{"formula": "anduoite (ruthenium diarsenide)", "lab value": "volume = 16.61 Å³/atom (diffraction)", "xc": "r²SCAN0", "cell volume per atom [Å³/atom]": 16}
{"formula": "orthorhombic Cs2Hg3S4", "sg": "Ibam, No. 72", "case": "after r2SCAN+rVV10 structural relaxation", "lab value": "band gap = 2.81 eV (direct)", "xc": "an optimally tuned hybrid with spin-orbit coupling", "computed smallest direct gap [eV]": 3.36}
{"formula": "Heusler Mn2VAl", "xc": "rVV10", "cell volume per atom [Å³/atom]": 12}
{"formula": "rock-salt TiN", "sg": "Fm-3m", "lab value": "formation enthalpy = -337.9 kJ/mol (fcc metal lattice, 298 K)", "xc": "revPBE+D3", "E_f [eV atom⁻¹]": -1.9}
{"formula": "rhombohedral bismuth", "sg": "R-3m, No. 166", "lab value": "volume = 34.99 Å³/atom (4 K, diffraction)", "xc": "SCAN", "cell volume per atom [Å³/atom]": 35}
{"formula": "Nb3Br8", "sg": "R-3m", "lab value": "volume = 25.64 Å³/atom (diffraction)", "xc": "vdW-DF3-opt2", "cell volume per atom [Å³/atom]": 25}
{"formula": "orthoferrite TmFeO3", "xc": "HSE", "electronic dielectric constant": 4.93}
{"formula": "rock-salt AgCl", "sg": "Fm-3m", "lab value": "formation enthalpy = -127 kJ/mol (cubic, 298 K)", "xc": "rVV10", "E_f [eV atom⁻¹]": -0.6}
{"formula": "cubic BaSnO3", "sg": "Pm-3m", "case": "on the r2SCAN structure", "lab value": "smallest direct gap = 3.57 eV (cubic perovskite, single crystal, 300 K, STEM-EELS)", "xc": "r²SCANh", "computed smallest direct gap [eV]": 2.87}
{"formula": "defect chalcopyrite mercury indium selenide", "case": "after r2SCAN+rVV10 structural relaxation", "lab value": "band gap = 1.58 eV (experimental column of Table 2)", "xc": "DD-RSH-CAM with spin-orbit coupling", "computed smallest direct gap [eV]": 1.61}
{"formula": "orthorhombic vanadium(III) oxychloride", "sg": "Pmmn, No. 59", "lab value": "band gap = 2.0 eV (bulk)", "xc": "r²SCAN0", "computed smallest direct gap [eV]": 4.46}
{"formula": "ilmenite sodium bismuthate", "sg": "R-3, No. 148", "lab value": "a = 5.567, c = 15.989 Å (diffraction)", "xc": "HSE", "cell length a [Å]": 5.566, "c [Å]": 16.104}
{"formula": "palmierite-type barium orthovanadate", "xc": "GGA-PBE", "E_f [eV atom⁻¹]": -2.9}
{"formula": "RbAg2SbS4", "sg": "P3221", "xc": "r²SCAN0", "computed smallest direct gap [eV]": 2.95}
{"formula": "monoclinic PbCu2O2", "sg": "C2/c, No. 15", "lab value": "a = 8.223, b = 8.289, c = 6.015 Å (diffraction, on the paper's own axes)", "xc": "PBE+D3", "cell length a [Å]": 8.121, "cell parameter along the b axis [Å]": 8.188, "c [Å]": 6.108, "angle between the a and c axes [deg]": 133.04}
{"formula": "Ba2BiInSe5", "sg": "Cmc21", "lab value": "optical gap = 1.4 eV (powder, 298 K, diffuse reflectance)", "xc": "HSE06, corrected for spin-orbit coupling", "computed energy band gap [eV]": 1.7}
{"formula": "hcp lutetium", "xc": "HSE06+D3", "magnetic moment [Bohr magnetons per atom]": 0.6}
{"formula": "cubic cadmium fluoride", "lab value": "bulk modulus = 105.4 GPa (adiabatic)", "xc": "B3LYP", "incompressibility [GPa]": 100}
{"formula": "tetragonal lead tungstate", "case": "geometry optimized with r2SCAN", "lab value": "optical gap = 3.8 eV (Urbach fit of room-temperature absorption edge)", "xc": "r²SCAN0", "computed energy band gap [eV]": 5.4}
{"formula": "orthorhombic dysprosium orthoferrite", "sg": "Pnma, No. 62", "lab value": "size of the birefringence = 0.034 (orthorhombic perovskite, at 633 nm)", "xc": "HSEsol", "remark": "of the electrons alone, at long wavelengths", "refractive index": 2.25, "birefringence": 0.0516}
{"formula": "cerussite (lead carbonate)", "sg": "Pnma, No. 62", "lab value": "formation enthalpy = -700 kJ/mol (cerussite, 298 K)", "xc": "RPBE", "E_f [eV atom⁻¹]": -1.3}
{"formula": "ilmenite (iron(II) titanate)", "xc": "r²SCANh", "computed smallest direct gap [eV]": 1.71}
{"formula": "rock-salt ZrC", "sg": "Fm-3m", "xc": "rev-vdW-DF2", "computed energy band gap [eV]": 0.0}
{"formula": "bcc tungsten", "lab value": "C44 = 152 GPa (cubic, single crystal)", "xc": "revPBE+D3", "single-crystal elastic constant C33 [GPa]": 561, "single-crystal elastic constant C44 [GPa]": 164, "single-crystal elastic constant C66 [GPa]": 164}
{"formula": "NaCl-type praseodymium arsenide", "lab value": "a = 6 Å (NaCl type (B1))", "xc": "GGA-PBE", "cell length a [Å]": 6.086}
{"formula": "rhombohedral indium hydroxide", "sg": "R-3, No. 148", "lab value": "In(OH)3 (cubic, Im-3): band gap = 4.99 eV (powder, UV-vis diffuse reflectance)", "xc": "HSE", "computed energy band gap [eV]": 4.6}
{"formula": "O'3-sodium nickel oxide", "sg": "C2/m, No. 12", "lab value": "ordered moment = 1 μB (monoclinic Jahn-Teller distorted layered structure, powder, for Ni, neutron diffraction)", "xc": "optB88-vdW", "spin moment of nickel [μB]": 0.70}
{"formula": "orthorhombic CuSe3Br", "sg": "Pmna, No. 53", "xc": "revPBE", "remark": "it relaxed far from the starting structure", "E_f [eV atom⁻¹]": -0.1}
{"formula": "Fe2Ge3", "sg": "P-4c2", "xc": "r²SCANh", "spin moment of iron [μB]": 2.47}
{"formula": "orthorhombic barium bromide", "sg": "Pnma, No. 62", "lab value": "volume = 33.90 Å³/atom (diffraction)", "xc": "MS2", "cell volume per atom [Å³/atom]": 34}
{"formula": "MnP-type chromium arsenide", "xc": "r²SCANh", "isotropic modulus of rigidity [GPa]": 67.4, "tensile modulus (isotropic) [GPa]": 166, "polycrystalline Poisson's ratio ν": 0.232, "single-crystal elastic constant C11 [GPa]": 184, "single-crystal elastic constant C12 [GPa]": 70.5, "single-crystal elastic constant C13 [GPa]": 70.2}
{"formula": "TlCl", "sg": "Pm-3m", "lab value": "volume = 29.68 Å³/atom (diffraction)", "xc": "PET-OMATPES (a learned potential that was trained on r²SCAN), at its own relaxed structure and not DFT's", "cell volume per atom [Å³/atom]": 28}